Computed values

compound & symmetry & system & experiment & theory & remark & result \\
\hline
HgTe & P3221 & - & HgTe (zinc blende, F-43m): highest zone-centre phonon = 116 cm⁻¹ (film, 1.5 K, resonant Raman scattering) & GGA-PBEsol & without LO-TO splitting & top zone-centre optical mode 166 cm^-1 \\
trigonal ordered Sc0.5In0.5N & P3m1 & - & - & GGA-PBE & - & conduction-band effective mass 0.20 mₑ \\
tetragonal RbI3 & I4/mmm & - & - & GGA-PBEsol & - & frequency of the lowest Γ-point optical mode (negative values denote imaginary frequencies) -40.59 cm^-1 \\
rhombohedral InB4N5 & R3m & - & - & r²SCAN & - & density 4.958 g cm⁻³; mean nearest-neighbour distance 1.637 Å; lattice parameter a 2.608 Å; unit cell dimension c 38.91 Å \\
CuAu-ordered AlGaN2 & P-4m2 & - & - & GGA-PBEsol & - & density 4.737 g cm⁻³; mean nearest-neighbour distance 1.909 Å; lattice parameter a 3.143 Å; unit cell dimension c 4.426 Å; average Al-site bond length (4 nearest neighbors) 1.896 Å \\
Ba2BiTaO6 & C2/m & +1% biaxial strain in the (001) plane, other dimensions held & - & GGA-PBEsol & - & elastic strain energy 2.564 meV atom⁻¹; mean in-plane stress (negative in compression) 2.781 GPa \\
orthorhombic ordered AlP0.25As0.75 & Pmm2 & under biaxial strain of -0.8% in the (001) plane & - & PBEsol+D3(BJ) & - & elastic strain energy 0.970 meV atom⁻¹; mean in-plane stress (negative in compression) -0.906 GPa \\
Sc4GeAlC2 & P-6m2 & - & - & GGA-PBEsol & - & average DOS within approximately ±0.2 eV of the Fermi level 0.453 states/eV per atom \\
ST12 Ge & - & - & volume = 20.45 Å³/atom (diffraction) & vdW-DF-cx & - & volume per atom 21 Å^3/atom \\
hexagonal CsW3O9 & P6/mmm & -1% axial strain in the [0001] direction & - & SevenNet-l3i5 (machine-learned potential) & - & volume per atom 15 Å^3/atom \\
trigonal Hf2TaS3Se3 & P3m1 & under biaxial strain of -1.2% in the (0001) plane & - & PBE+D3(BJ) & - & volume per atom 21 Å^3/atom \\
ZnCdBi4O12 & Pm & +1.6% biaxial strain in the (100) plane & - & GGA-PBE & doubtful: the gap is so narrow that the bands may be crossed or inverted & calculated electronic band gap 0.0 eV \\
orthorhombic BaTiO3 & Amm2 & +1.5% axial strain in the [010] direction & - & rigid-ion Morse (force field) & doubtful & frequency of the lowest Γ-point optical mode (negative values denote imaginary frequencies) 185.4 cm^-1 \\
YLuAl2O6 & P-3m1 & -1.6% biaxial strain in the (0001) plane & - & PW91 & - & calculated minimum direct band gap 3.970 eV \\
MgHgI4 & P-4m2 & - & - & r2SCAN+rVV10 & - & conduction-band effective mass 0.37 mₑ \\
anatase TiO2 & I41/amd & +2.4% (001) biaxial strain, out-of-plane dimension fixed & unstrained TiO2 (anatase, I41/amd): hole mass = 0.8 m_e & r²SCAN & - & harmonic mean of the directional hole effective masses 1.504 mₑ \\